Computed values

Q: What does G₀W₀@r2SCAN, plus r2SCAN's shift by spin-orbit coupling give for ZnWO4 (P2/c) (on the r2SCAN structure)?
A: The computed band gap is 4.57 eV.

Task: estimate the revPBE+D3 result for CdCl2-type NiI2 (remark: D3 may have made this false).
Answer: volume 27.0 Å³/atom

When La3CuGeSe7 (P63) is measured, the volume is 25.46 Å³/atom (diffraction).
Task: estimate the DFT-HSE06 result for La3CuGeSe7 (P63).
Answer: volume 25.8 Å³/atom

Task: estimate the DFT (LDA) result for Ba3InS4Cl (I4/mcm).
Answer: computed band gap 2.61 eV